DFT results

In2Al2N3P (Cm), +0.5% uniaxial strain along [001] by r²SCAN -> strain-induced change in total energy 0.201 meV/atom, σ (uniaxial, tension positive) 0.850 GPa
InFeB2O6 (R-3) by ωB97X (remark: not the ground state) -> calculated band gap 8.5 eV
SrCd2PtPb (I4mm) by HSE06 -> formation enthalpy -0.5 eV/atom
NaTbO2 (I41/amd), +0.5% biaxial strain in the (001) plane by LDA (VWN) -> net magnetic moment μ 1.5 μ_B/atom
Cd2GeSiP4 (I-4), at 3 GPa by PBEsol -> V/N 21 Å³ per atom
ZrVMo (P3m1), on the lattice of ZrNbMo by WC -> DOS near E_F (about ±0.2 eV) 1.348 states/eV per atom, mean magnitude of the group velocity on the Fermi surface 2.739 10⁵ m/s
HfZr4Zn3 (P4/mmm) by r2SCAN-L (remark: doubtful: it relaxed to a cell whose proportions differ from the given one's by over 8%) -> V/N 20 Å³ per atom
Ga3AsN2 (Cmc21) by r²SCAN -> theoretical density 6.010 g/cc, average nearest-neighbor distance ⟨d_NN⟩ 2.050 angstrom, lattice parameter a 10.37 angstrom, cell parameter along the b axis 5.937 angstrom, unit-cell edge length c 5.601 angstrom, mean interatomic distance between nitrogen and its 4 nearest neighbouring atoms 1.987 angstrom
chalcopyrite silver aluminium sulfide, +2.4% biaxial strain in the (001) plane by GLLB-SC -> calculated band gap 3.7 eV; vs expt.: unstrained AgAlS2 (I-42d): band gap = 3.13 eV (single crystal, room-temperature gap)
Bi4S4I3Cl (P3m1) by rVV10 -> VRH shear modulus G 11.80 GPa, Hill-averaged Young's modulus 30.46 GPa, elastic tensor component C11 57.99 GPa, elastic tensor component C12 20.70 GPa, elastic tensor component C13 13.04 GPa, elastic tensor component C33 27.35 GPa
Ba2GaNbO6 (Fm-3m) by TASK -> calculated band gap 4.2 eV
CoAg7 (Fmmm) by MACE-MPA-0 (machine-learned potential) -> bulk elastic modulus 89 GPa